Simulation summary

[DFT-LDA] C2 N1 Ti3 (P-3m1): near-Fermi-level density of states (DOS, window half-width ≈ 0.2 eV) = 0.238 states/eV per atom
[GGA-PBEsol] rock-salt HfN (Fm-3m), +2% biaxial strain in the (111) plane, other dimensions held: near-Fermi-level density of states (DOS, window half-width ≈ 0.2 eV) = 0.310 states/eV per atom, Fermi velocity averaged over the Fermi surface = 10.60 10⁵ m/s, free-carrier plasma energy averaged over all directions = 8.968 eV, intraband plasma energy for polarisation parallel to the basal plane = 8.995 eV, ħω_p,c = 8.915 eV, directionally averaged resistivity–mean free path product = 6.772 10⁻¹⁶ Ω m² [observed: HfN (Fm-3m): plasma energy = 7.3 eV (film, 295 K, Drude-Lorentz fit to published optical spectra), plasma energy = 8.09 eV (film, 295 K, Drude-Lorentz fit to published optical spectra)]
[r²SCAN+rVV10] Mn2Co3Al (Cmmm), +2.25% biaxial strain in the (100) plane: near-Fermi-level density of states (DOS, window half-width ≈ 0.2 eV) = 0.480 states/eV per atom, spin polarization near E_F = 42.97 %, maximum local spin moment = 3.055 Bohr magnetons, energy difference ΔE with respect to the unstrained lattice = 15.00 meV atom⁻¹, mean biaxial stress (tension positive) = 8.821 GPa
[DFT-LDA] L21 AuAgZn2, at the lattice parameters of ScAgZn2: near-Fermi-level density of states (DOS, window half-width ≈ 0.2 eV) = 0.238 states/eV per atom, Fermi velocity averaged over the Fermi surface = 14.22 10⁵ m/s
[DFT-LDA] MgSrCu2 (P63/mmc): near-Fermi-level density of states (DOS, window half-width ≈ 0.2 eV) = 0.454 states/eV per atom
[LDA (VWN)] Al2 Cu1 Pt3 (P3m1): near-Fermi-level density of states (DOS, window half-width ≈ 0.2 eV) = 0.478 states/eV per atom
[HSE12] Ba1 Mg4 Si1 Sn2 (P4/mmm): near-Fermi-level density of states (DOS, window half-width ≈ 0.2 eV) = 0.091 states/eV per atom
[GGA-PBEsol] SrMg2PtCd (I4mm): near-Fermi-level density of states (DOS, window half-width ≈ 0.2 eV) = 0.501 states/eV per atom, Voigt–Reuss–Hill shear modulus = 19.46 GPa, aggregate Young's modulus Y (VRH) = 51.50 GPa, elastic stiffness constant C11 = 64.59 GPa, elastic stiffness constant C12 = 36.09 GPa, elastic stiffness constant C13 = 40.54 GPa
[SOGGA11] C4 Hf1 Nb1 V2 (Pmm2): near-Fermi-level density of states (DOS, window half-width ≈ 0.2 eV) = 0.446 states/eV per atom
[HSE] InB3AsSb3 (P3m1): near-Fermi-level density of states (DOS, window half-width ≈ 0.2 eV) = 0.194 states/eV per atom
[r²SCAN+SOC] Au1 Pd2 Zr1 (I4/mmm): near-Fermi-level density of states (DOS, window half-width ≈ 0.2 eV) = 0.322 states/eV per atom, Fermi velocity averaged over the Fermi surface = 5.920 10⁵ m/s
[HSEsol+SOC] Te2 Zr1 (R-3m), ε_[11-20] = +1.2%, uniaxial: near-Fermi-level density of states (DOS, window half-width ≈ 0.2 eV) = 0.175 states/eV per atom, Fermi velocity averaged over the Fermi surface = 4.762 10⁵ m/s
[GGA-PBEsol] Zn2BiS (R-3m): near-Fermi-level density of states (DOS, window half-width ≈ 0.2 eV) = 0.268 states/eV per atom, Fermi velocity averaged over the Fermi surface = 8.735 10⁵ m/s, Voigt–Reuss–Hill shear modulus = 26.93 GPa, aggregate Young's modulus Y (VRH) = 71.53 GPa, elastic stiffness constant C11 = 113.5 GPa, elastic stiffness constant C12 = 51.25 GPa
[r²SCAN] V4CrFe (P4/mmm), -1% biaxial strain in the (001) plane: near-Fermi-level density of states (DOS, window half-width ≈ 0.2 eV) = 0.608 states/eV per atom, energy difference ΔE with respect to the unstrained lattice = 3.449 meV atom⁻¹, mean biaxial stress (tension positive) = -4.499 GPa
[r²SCAN+rVV10] B1 Ti1 (Pnma): near-Fermi-level density of states (DOS, window half-width ≈ 0.2 eV) = 0.453 states/eV per atom
[rev-vdW-DF2+U+SOC] Au1 F6 La1 (Fm-3m): near-Fermi-level density of states (DOS, window half-width ≈ 0.2 eV) = 0.904 states/eV per atom
[r²SCAN+rVV10] Cu2VS4 (P-42m): near-Fermi-level density of states (DOS, window half-width ≈ 0.2 eV) = 0.769 states/eV per atom
[r²SCAN+D3(BJ)] Al4 Ti1 Y1 (F-43m): near-Fermi-level density of states (DOS, window half-width ≈ 0.2 eV) = 0.440 states/eV per atom
[GGA-PBEsol] PtAgCu2 (P4mm): near-Fermi-level density of states (DOS, window half-width ≈ 0.2 eV) = 0.348 states/eV per atom, Fermi velocity averaged over the Fermi surface = 8.007 10⁵ m/s, Voigt–Reuss–Hill shear modulus = 49.88 GPa, aggregate Young's modulus Y (VRH) = 136.8 GPa, elastic stiffness constant C11 = 250.1 GPa, elastic stiffness constant C12 = 124.5 GPa
[SOGGA] Cu1 Ga1 Ir1 Pd1 (F-43m), (001) plane strained biaxially by +1%: near-Fermi-level density of states (DOS, window half-width ≈ 0.2 eV) = 0.353 states/eV per atom, Fermi velocity averaged over the Fermi surface = 5.631 10⁵ m/s, energy difference ΔE with respect to the unstrained lattice = 1.437 meV atom⁻¹, mean biaxial stress (tension positive) = 1.933 GPa
[DFT-LDA] AlB2-type BaGa2 (P6/mmm): near-Fermi-level density of states (DOS, window half-width ≈ 0.2 eV) = 0.663 states/eV per atom, Fermi velocity averaged over the Fermi surface = 3.076 10⁵ m/s
[optB86b-vdW] Ga3 P1 Sb2 (P3m1), +1.5% shear, axes [0001] and [11-20]: near-Fermi-level density of states (DOS, window half-width ≈ 0.2 eV) = 0.050 states/eV per atom
[r²SCAN] Ga1 Ir2 Sc1 (Fm-3m), +2% (110) biaxial strain, out-of-plane dimension fixed: near-Fermi-level density of states (DOS, window half-width ≈ 0.2 eV) = 0.120 states/eV per atom, energy difference ΔE with respect to the unstrained lattice = 17.33 meV atom⁻¹, mean biaxial stress (tension positive) = 8.784 GPa
[vdW-DF] B2 Cu1 La1 Ru1 (I-4m2): near-Fermi-level density of states (DOS, window half-width ≈ 0.2 eV) = 0.535 states/eV per atom